{"compound": "Mg3AgZn", "space_group": "Cmcm", "method": "DFT (r2SCAN)", "shear modulus μ [GPa]": 24.2, "elastic modulus [GPa]": 63.3, "Poisson's ratio": 0.31, "mass per unit volume [g/cc]": 4.38, "bulk modulus of elasticity [GPa]": 54.7, "A_U": 5.9}
{"compound": "β-Ta", "space_group": "P42/mnm, no. 136", "method": "DFT (r2SCAN)", "shear modulus μ [GPa]": 65.7, "elastic modulus [GPa]": 178, "Poisson's ratio": 0.36, "mass per unit volume [g/cc]": 16.3, "bulk modulus of elasticity [GPa]": 205, "A_U": 0.36, "measured": "density 16.326 g/cm³ (β); Ta (Im-3m): shear modulus 68.9 GPa (fiber); Ta (P42/mnm): Young's modulus 188 GPa (film, nanoindentation); Ta (bcc, Im-3m): Poisson's ratio 0.35 (soft annealed), bulk modulus 196.3 GPa (polycrystal, 298 K)"}
{"compound": "NaMoO(P2O7)", "space_group": "P212121, no. 19", "method": "r2SCAN+U", "shear modulus μ [GPa]": 23.9, "elastic modulus [GPa]": 58.0, "Poisson's ratio": 0.21, "mass per unit volume [g/cc]": 3.30, "bulk modulus of elasticity [GPa]": 27.3, "A_U": 2.8}
{"compound": "HfTiAl4", "space_group": "F-43m, no. 216", "method": "DFT (r2SCAN)", "shear modulus μ [GPa]": 105, "elastic modulus [GPa]": 246, "Poisson's ratio": 0.17, "mass per unit volume [g/cc]": 5.61, "bulk modulus of elasticity [GPa]": 124, "A_U": 0.02}
{"compound": "Y3AuZn2", "space_group": "P4/mmm, no. 123", "method": "DFT (r2SCAN)", "shear modulus μ [GPa]": 37.7, "elastic modulus [GPa]": 96.4, "Poisson's ratio": 0.28, "mass per unit volume [g/cc]": 7.23, "bulk modulus of elasticity [GPa]": 72.8, "A_U": 0.29}
{"compound": "NiFeTa4O12", "space_group": "Cmmm", "method": "r2SCAN+U", "shear modulus μ [GPa]": 91.9, "elastic modulus [GPa]": 240, "Poisson's ratio": 0.31, "mass per unit volume [g/cc]": 8.28, "bulk modulus of elasticity [GPa]": 207, "A_U": 1.2}
{"compound": "SrRh2SiAs", "space_group": "I4mm, no. 107", "method": "DFT (r2SCAN)", "shear modulus μ [GPa]": 55.5, "elastic modulus [GPa]": 135, "Poisson's ratio": 0.22, "mass per unit volume [g/cc]": 7.12, "bulk modulus of elasticity [GPa]": 70.7, "A_U": 1.5}
{"compound": "La4Rh4O11", "space_group": "Pm, no. 6", "method": "DFT (r2SCAN)", "shear modulus μ [GPa]": 61.2, "elastic modulus [GPa]": 164, "Poisson's ratio": 0.34, "mass per unit volume [g/cc]": 7.70, "bulk modulus of elasticity [GPa]": 170, "A_U": 1.1}